Within PET-OMat-S (machine-learned potential), AlGa₃P₄ in P3m1 is found to have an atomic volume of 20.9 A^3/atom.
Within PET-OMAD-S (machine-learned potential), AlGaSc₃N₅ in Cm (remark: without LO-TO splitting) is found to have a highest phonon wavenumber at q = 0 (without LO–TO splitting) of 695 cm⁻¹.
In experiments on ZnO (P63mc), the volume is 11.90 Å³/atom (293 K, diffraction). ZnO in P42/mnm was studied in DFT (PBEsol), where its atomic volume equals 12.4 A^3/atom.
NiPdCo₅ in Cm (+2% isotropic strain within the (001) plane) was studied in BLYP, where its magnetization M equals 1.35 μ_B/atom.
Within r2SCAN0, TiZrHf₂O₈ in I4̄2m (+3% isotropic strain within the (001) plane) is found to have a computed energy band gap of 5.80 eV.
Tl₂Te₅ in I4/m was studied in DFT (PBEsol), where its ρ equals 7.395 g cm⁻³, its average nearest-neighbor distance ⟨d_NN⟩ equals 2.923 Å, its unit-cell parameter a equals 7.968 Å, its cell length c equals 7.404 Å and its average Tl-site bond length (4 nearest neighbors) equals 2.908 Å.
In the lab, unstrained PbTiO3 (tetragonal, P4mm) shows a highest zone-centre phonon of 794 cm⁻¹ (single crystal, A1(LO3) mode, Raman). tetragonal perovskite lead(II) titanate (+1% isotropic strain within the (110) plane) was studied in DFT (PBEsol) (remark: without LO-TO splitting), where its highest phonon wavenumber at q = 0 (without LO–TO splitting) equals 666 cm⁻¹.
cubic double perovskite strontium nickel molybdate was studied in DFT (PBEsol), where its unit-cell parameter a equals 7.804 Å, its ρ equals 5.951 g cm⁻³ and its average nearest-neighbor distance ⟨d_NN⟩ equals 2.087 Å.
Al₂YLuO₆ in P4/mmm was studied in DFT (PBE), where its hole effective mass m_h* harmonically averaged over directions equals 0.750 m₀.
Hf2N2O in C2/c (-1% biaxial strain in the (001) plane) was studied in r2SCAN meta-GGA, where its atomic volume equals 12.2 A^3/atom.
Within PBE+D3, a nanosheet of As₂STe₂ (cell parameters taken from Sb₂STe₂) is found to have a computed direct band gap of 0.698 eV.
Within LAK, AlSc₃N₄ in C2/m (P = 6 GPa) is found to have a computed direct band gap of 1.918 eV.